DFT results

Crystal & Symmetry & System & Method & Remark & Result & expt. \\
\hline
LiNbO3-type ZnSnO$_{3}$ & R3c & - & DD-r²SCANH & - & calculated maximum gap around the Fermi energy 4.129 eV; calculated highest occupied to lowest unoccupied eigenvalue gap 4.129 eV & band gap 3.4 eV \\
In3Al4As7 & Cm & - & LDA & - & calculated maximum gap around the Fermi energy 0.499 eV; calculated highest occupied to lowest unoccupied eigenvalue gap 0.499 eV & - \\
Ga$_{5}$AlP$_{4}$As$_{2}$ & Cm & - & r2SCAN & - & calculated maximum gap around the Fermi energy 1.759 eV; calculated highest occupied to lowest unoccupied eigenvalue gap 1.759 eV & - \\
BaLa2SnO6 & P21/c & - & TM & - & calculated maximum gap around the Fermi energy 3.510 eV; calculated highest occupied to lowest unoccupied eigenvalue gap 3.510 eV & - \\
SrSnGeO$_{5}$ & C2/c & neutral native oxygen interstitial (O$_{i}$), supercell of 32 atoms & DD-r²SCANH & - & calculated maximum gap around the Fermi energy 5.512 eV; calculated highest occupied to lowest unoccupied eigenvalue gap 5.512 eV & - \\
chalcopyrite CdSiAs$_{2}$ & I$\bar{4}$2d & - & TPSSh & - & calculated maximum gap around the Fermi energy 1.349 eV; calculated highest occupied to lowest unoccupied eigenvalue gap 1.349 eV & band gap 1.55 eV (chalcopyrite) \\
CaMg$_{6}$VO$_{8}$ & P4/mmm & neutral missing magnesium atom (Va$_{Mg}$) (site 1 of 3), supercell of 32 atoms & SCAN+rVV10 & doubtful: the run may have ended in a false, metastable or unconverged electronic or spin state & calculated maximum gap around the Fermi energy 1.258 eV; calculated highest occupied to lowest unoccupied eigenvalue gap 0.000 eV & - \\
Ga4Al2N3P3 & R3 & neutral Ga vacancy (next to 3 N and 1 P), 24-atom cell & LAK & doubtful & calculated maximum gap around the Fermi energy 0.406 eV & - \\
Rb3PtH5 & P4/mbm & Au substituting for Pt, 1 in 4 & HSE06 & - & calculated maximum gap around the Fermi energy 2.798 eV; calculated highest occupied to lowest unoccupied eigenvalue gap 0.702 eV; total spin magnetic moment of the cell 1 μB; largest on-site spin moment 0.026 μB & - \\
MgZn7O8 & I-42m & neutral Zn vacancy (site 2 of 3), 32-atom cell & r²SCAN+D3(BJ)-ATM & - & calculated maximum gap around the Fermi energy 1.334 eV; calculated highest occupied to lowest unoccupied eigenvalue gap 0.000 eV & - \\
Mg$_{2}$CdZnSe$_{4}$ & P3m1 & aluminum replacing cadmium (Al$_{Cd}$), 1 in every 4 substituted & HSE06 & - & calculated maximum gap around the Fermi energy 2.342 eV; calculated highest occupied to lowest unoccupied eigenvalue gap 0.000 eV & - \\
orthorhombic CaF$_{2}$ & - & lead replacing calcium (Pb$_{Ca}$), 1 in every 8 substituted & DSH & - & calculated maximum gap around the Fermi energy 9.813 eV; calculated highest occupied to lowest unoccupied eigenvalue gap 9.813 eV & undoped CaF2 (fluorite, Fm-3m): band gap 12.0 eV \\
Ba$_{2}$ScAgO$_{4}$ & P4/mmm & titanium replacing scandium (Ti$_{Sc}$), 1 in every 4 substituted & LDA & - & calculated maximum gap around the Fermi energy 2.106 eV; calculated highest occupied to lowest unoccupied eigenvalue gap 0.000 eV & - \\
hexagonal WO$_{3}$ & P6/mmm & platinum replacing tungsten (Pt$_{W}$), doped with 16.7% platinum & CAM-B3LYP & doubtful: the run may have ended in a false, metastable or unconverged electronic or spin state & calculated maximum gap around the Fermi energy 0.819 eV; calculated highest occupied to lowest unoccupied eigenvalue gap 0.000 eV; largest on-site spin moment 0.670 μB & WO3 (hexagonal, P6/mmm): band gap 2.74 eV (nanostructure, UV-vis diffuse reflectance) \\
BeHg$_{3}$Te$_{4}$ & P$\bar{4}$3m & aluminum replacing mercury (Al$_{Hg}$), 1 in every 12 substituted & r2SCAN & - & calculated maximum gap around the Fermi energy 0.502 eV; calculated highest occupied to lowest unoccupied eigenvalue gap 0.000 eV & - \\
BeP$_{2}$ & C2/c & chlorine replacing beryllium (Cl$_{Be}$) (site 2 of 2), 1 in every 8 substituted & vdW-DF3-opt1 & - & calculated maximum gap around the Fermi energy 0.828 eV; calculated highest occupied to lowest unoccupied eigenvalue gap 0.000 eV & - \\
WAlO4 & C2/m & Mo substituting for Al, 1 in 8 & r²SCAN+D3(BJ) & doubtful: the cells may differ in a second way, such as a distortion that only some of them made, so their differences needn't come from the stated change & calculated maximum gap around the Fermi energy 0.362 eV; calculated highest occupied to lowest unoccupied eigenvalue gap 0.216 eV & - \\
Hf$_{4}$ZrSSe$_{9}$ & P3m1 & neutral zirconium antisite on the hafnium site (Zr$_{Hf}$) (site 4 of 4), supercell of 45 atoms & LDA & - & calculated maximum gap around the Fermi energy 0.366 eV; calculated highest occupied to lowest unoccupied eigenvalue gap 0.366 eV & - \\
YSeF & Pnma & - & HSE06 & - & calculated maximum gap around the Fermi energy 3.395 eV; calculated highest occupied to lowest unoccupied eigenvalue gap 3.395 eV & - \\
BeAs$_{2}$ & C2/c & lithium replacing beryllium (Li$_{Be}$) (site 1 of 2), doped with 12.5% lithium & HSE06 & - & calculated maximum gap around the Fermi energy 0.569 eV; calculated highest occupied to lowest unoccupied eigenvalue gap 0.000 eV & - \\
Hg$_{2}$Zn$_{2}$Se$_{3}$Te & P$\bar{4}$m2 & - & HSE06 & - & calculated maximum gap around the Fermi energy 0.554 eV; calculated highest occupied to lowest unoccupied eigenvalue gap 0.554 eV & - \\
ZnSiO$_{3}$ & Ibam & tin replacing silicon (Sn$_{Si}$), doped with 12.5% tin & r2SCAN & doubtful: the cell isn't fully relaxed & calculated maximum gap around the Fermi energy 3.461 eV; calculated highest occupied to lowest unoccupied eigenvalue gap 3.461 eV & - \\
K$_{2}$NaAg$_{3}$C$_{6}$N$_{6}$ & P$\bar{3}$1m & - & DD-RSH-CAM & - & calculated maximum gap around the Fermi energy 6.409 eV; calculated highest occupied to lowest unoccupied eigenvalue gap 6.409 eV & - \\
YSc$_{3}$In$_{2}$N$_{6}$ & Pm & tin replacing indium (Sn$_{In}$) (site 2 of 2), 1 in every 4 substituted & r2SCAN & - & calculated maximum gap around the Fermi energy 1.601 eV; calculated highest occupied to lowest unoccupied eigenvalue gap 0.000 eV & - \\